Calculated properties

Within DFT (PBEsol), RuCu in Pm-3m, no. 221 is found to have a density of states N(E) averaged over approximately E_F ± 0.2 eV of 1.188 states/eV per atom and a mean Fermi velocity ⟨v_F⟩ of 3.936 10⁵ m/s.
Within DFT (PBE), CsN2 in I4/mmm, no. 139 is found to have a density of states N(E) averaged over approximately E_F ± 0.2 eV of 0.781 states/eV per atom and a mean Fermi velocity ⟨v_F⟩ of 3.168 10⁵ m/s.
Within optB86b-vdW, ZrTiGe2 in Pmma (+1.5% shear strain between [010] and [001]) is found to have a density of states N(E) averaged over approximately E_F ± 0.2 eV of 0.477 states/eV per atom.
Within LAK, CuSn4P3 in P-6m2, no. 187 (at 1 GPa) is found to have a density of states N(E) averaged over approximately E_F ± 0.2 eV of 0.415 states/eV per atom.
Within DFT (PBEsol), Pb2Cd in I4/mmm (remark: doubtful) is found to have a density of states N(E) averaged over approximately E_F ± 0.2 eV of 0.376 states/eV per atom.
Within WC, GeZnSSe in Pmm2, no. 25 is found to have a density of states N(E) averaged over approximately E_F ± 0.2 eV of 0.090 states/eV per atom.
Within DFT (PBE), TiMoCoNi in F-43m, no. 216 (in the TiMoCoAl lattice) is found to have a density of states N(E) averaged over approximately E_F ± 0.2 eV of 1.292 states/eV per atom, a mean Fermi velocity ⟨v_F⟩ of 1.748 10⁵ m/s, a near-E_F spin polarization of 38.57 %, a highest spin magnetic moment among all atomic sites of 0.439 Bohr magnetons, a direction-averaged ω_p of 3.496 eV and an orientationally averaged ρλ figure of merit of 9.370 10⁻¹⁶ Ω m².
Within LDA (VWN), ThFe2 in Fd-3m (at 6 GPa) is found to have a density of states N(E) averaged over approximately E_F ± 0.2 eV of 1.399 states/eV per atom, a near-E_F spin polarization of -54.09 % and a highest spin magnetic moment among all atomic sites of 1.663 Bohr magnetons.
nickel monoxide (NiO) in P4_2/mnm, no. 136 was studied in DFT (PBE), where its density of states N(E) averaged over approximately E_F ± 0.2 eV equals 0.921 states/eV per atom, its near-E_F spin polarization equals -54.22 % and its highest spin magnetic moment among all atomic sites equals 1.429 Bohr magnetons. Experiment gives NiO (Fm-3m) an ordered moment of 1.9 μB (for Ni).
Within r2SCAN+rVV10, B2 platinum manganese in Pm-3m, no. 221 (remark: not the ground state; doubtful) is found to have a density of states N(E) averaged over approximately E_F ± 0.2 eV of 0.554 states/eV per atom, a mean Fermi velocity ⟨v_F⟩ of 4.823 10⁵ m/s and a near-E_F spin polarization of -47.08 %.
CuIn in Pm-3m, no. 221 was studied in DFT (LDA), where its density of states N(E) averaged over approximately E_F ± 0.2 eV equals 0.408 states/eV per atom.
CoPd in R-3m, no. 166 (at 3 GPa) was studied in AM05, where its density of states N(E) averaged over approximately E_F ± 0.2 eV equals 1.097 states/eV per atom, its mean Fermi velocity ⟨v_F⟩ equals 3.546 10⁵ m/s, its near-E_F spin polarization equals -73.90 % and its highest spin magnetic moment among all atomic sites equals 1.875 Bohr magnetons. Experiment gives Co0.5Pd0.5 (alloy, Fm-3m) at ambient pressure an ordered moment of 1.97 μB (for Co, magnetic diffuse neutron scattering).
Within AM05, tungsten monophosphide (WP) in P-6m2, no. 187 (at 10 GPa) is found to have a density of states N(E) averaged over approximately E_F ± 0.2 eV of 0.344 states/eV per atom and a mean Fermi velocity ⟨v_F⟩ of 7.391 10⁵ m/s.
Within DFT (PBEsol), Nd2ZnVO6 in P4/mmm, no. 123 is found to have a density of states N(E) averaged over approximately E_F ± 0.2 eV of 1.713 states/eV per atom, a near-E_F spin polarization of 94.81 % and a highest spin magnetic moment among all atomic sites of 3.044 Bohr magnetons.
Ba2PbSnO6 in P4/mmm was studied in DFT (LDA) (remark: doubtful), where its density of states N(E) averaged over approximately E_F ± 0.2 eV equals 0.074 states/eV per atom.
Within DFT (PBE), palladium ditelluride (PdTe2) in P-3m1, no. 164 ((0001) plane strained biaxially by -3%, remaining dimensions unchanged) is found to have a density of states N(E) averaged over approximately E_F ± 0.2 eV of 0.511 states/eV per atom, a strain energy per atom of 22.51 meV per atom and an average in-plane stress (σ_xx + σ_yy)/2 (tensile > 0) of -4.958 GPa.